{"formula": "LiPdAl₂", "sg": "Fm-3m", "xc": "LDA", "V/N [Å³/atom]": 13.5, "observed": "volume 13.81 Å³/atom (diffraction)"}
{"formula": "KF", "sg": "Fm-3m", "xc": "PBE", "V/N [Å³/atom]": 19.9, "observed": "volume 19.11 Å³/atom (diffraction)"}
{"formula": "Al₃PAs₂", "sg": "P3m1", "case": "ε_biax = -1% in the (10-10) plane", "xc": "GFN1-xTB (tight binding)", "V/N [Å³/atom]": 21.3}
{"formula": "rock salt KBr", "sg": "Fm-3m", "xc": "r²SCAN+rVV10", "V/N [Å³/atom]": 35.0, "observed": "volume 35.69 Å³/atom (diffraction)"}
{"formula": "Cu₂TlS₂", "sg": "I4/mmm", "xc": "PBE", "V/N [Å³/atom]": 19.8, "observed": "volume 19.09 Å³/atom (diffraction)"}
{"formula": "Nb₂GaC MAX phase", "xc": "PBE", "V/N [Å³/atom]": 14.7}
{"formula": "TiTaRu₂", "sg": "P4/mmm", "xc": "PBEsol", "V/N [Å³/atom]": 14.8}
{"formula": "TaNbMoC2", "sg": "R3m", "xc": "PBE", "V/N [Å³/atom]": 12.5}
{"formula": "TiSi₃C₄", "sg": "P-4m2", "case": "ε_biax = +1% in the (001) plane", "xc": "PBEsol", "V/N [Å³/atom]": 11.1}
{"formula": "Ca₂ZnN₂", "sg": "I4/mmm", "case": "at a pressure of 4 GPa", "xc": "PET-OMAD-S (machine-learned potential)", "V/N [Å³/atom]": 14.9, "observed": "Ca2ZnN2 (I4/mmm) at ambient pressure: volume 16.26 Å³/atom (diffraction)"}
{"formula": "delta-WN", "xc": "PBEsol", "V/N [Å³/atom]": 10.1, "observed": "volume 10.23 Å³/atom (diffraction)"}
{"formula": "Al2PAs", "sg": "P-4m2", "case": "+3% biaxial strain in the (001) plane", "xc": "GFN1-xTB (tight binding)", "V/N [Å³/atom]": 22.0}